Computed values

* Cu2MnAl Heusler alloy: r²SCAN average volume per atom 12.9 A^3/atom [measured: volume = 13.17 Å³/atom (diffraction)]
* NaCl-type BaO: optB88-vdW average volume per atom 21.3 A^3/atom
* calcite CaCO3: RPBE average volume per atom 13.3 A^3/atom [measured: volume = 12.24 Å³/atom (diffraction)]
* Li2B4O7 (I4_1cd): HSE06+D3 average volume per atom 8.7 A^3/atom [measured: volume = 8.89 Å³/atom (diffraction)]
* orthorhombic FeSe2: revPBE average volume per atom 16.9 A^3/atom [measured: volume = 16.58 Å³/atom (diffraction)]
* rhombohedral LaAlO3: HSE06+D3 average volume per atom 10.5 A^3/atom [measured: volume = 11.05 Å³/atom (diffraction)]
* cubic CaZrO3: HSE06 average volume per atom 13.8 A^3/atom [measured: volume = 12.99 Å³/atom (diffraction)]
* NbNi3 intermetallic (Pmmn): optB88-vdW average volume per atom 12.3 A^3/atom [measured: volume = 12.44 Å³/atom (diffraction)]
* wurtzite CdSe (P6_3mc): vdW-DF2 average volume per atom 32.2 A^3/atom [measured: volume = 28.05 Å³/atom (diffraction)]
* ruthenium titanium silicide (Ru2TiSi) (Fm-3m): AM05 average volume per atom 13.0 A^3/atom
* cubic SiAs2: rVV10 average volume per atom 19.7 A^3/atom [measured: volume = 18.21 Å³/atom (diffraction)]
* L21 Co2VGa: revPBE average volume per atom 12.2 A^3/atom [measured: volume = 12.08 Å³/atom (diffraction)]
* silver vanadium oxide (Ag4V2O7) (Pbca): B3LYP (remark: it relaxed far from the starting structure) average volume per atom 17.1 A^3/atom
* rutile TiO2: r2SCAN+D4 average volume per atom 10.3 A^3/atom [measured: volume = 10.40 Å³/atom (diffraction)]
* silver palladium oxide (Ag2PdO2) (Immm): HSE06 average volume per atom 14.0 A^3/atom [measured: volume = 13.56 Å³/atom (diffraction)]
* indium fluoride (InF3) (R-3c): vdW-DF-cx average volume per atom 14.7 A^3/atom [measured: volume = 15.19 Å³/atom (diffraction)]
* tetragonal CsAuI3 perovskite (I4/mmm): optB88-vdW average volume per atom 41.3 A^3/atom [measured: volume = 41.49 Å³/atom (297 K, diffraction)]
* Ag2WO4 (Pnn2): HSEsol average volume per atom 13.5 A^3/atom
* Al (Fm-3m): PBE+D3 average volume per atom 15.8 A^3/atom [measured: volume = 16.60 Å³/atom (diffraction)]
* Pd (Fm-3m): r²SCAN average volume per atom 15.0 A^3/atom [measured: volume = 14.71 Å³/atom (diffraction)]
* thallium mercury sulfide (Tl2Hg3S4) (C2/c): GGA-PBE (remark: it relaxed far from the starting structure) average volume per atom 29.6 A^3/atom [measured: volume = 25.07 Å³/atom (293 K, diffraction)]
* PbVO3Cl (Pnma): GGA-PBEsol average volume per atom 15.7 A^3/atom
* schreibersite (Fe3P): LAK average volume per atom 12.6 A^3/atom
* stannite Cu2CoSnS4: rev-vdW-DF2 average volume per atom 19.3 A^3/atom [measured: volume = 19.63 Å³/atom (diffraction)]
* Ni3Sn4 intermetallic (C2/m): r2SCAN+D3 average volume per atom 17.4 A^3/atom [measured: volume = 17.86 Å³/atom (diffraction)]
* LaCuOTe (P4/nmm): revTPSS average volume per atom 19.8 A^3/atom
* alpha-Na2B4O7 (P-1): optB88-vdW average volume per atom 11.2 A^3/atom [measured: volume = 11.34 Å³/atom (298 K, diffraction)]
* tetragonal Na3PS4 (P-42_1c): LDA average volume per atom 19.7 A^3/atom [measured: volume = 21.44 Å³/atom (300 K, diffraction)]
* B2 TmAu: HSE06 average volume per atom 22.1 A^3/atom [measured: volume = 21.80 Å³/atom (diffraction)]
* L12 ScAl3 (Pm-3m): AM05 average volume per atom 16.9 A^3/atom
* CsPbI2Br (Pnma): rev-vdW-DF2 average volume per atom 44.8 A^3/atom [measured: CsPbI2Br (P21/m): volume = 48.16 Å³/atom (295 K, diffraction)]
* gadolinium silver germanide (GdAgGe) (P-62m): RPBE average volume per atom 22.2 A^3/atom [measured: volume = 20.92 Å³/atom (diffraction)]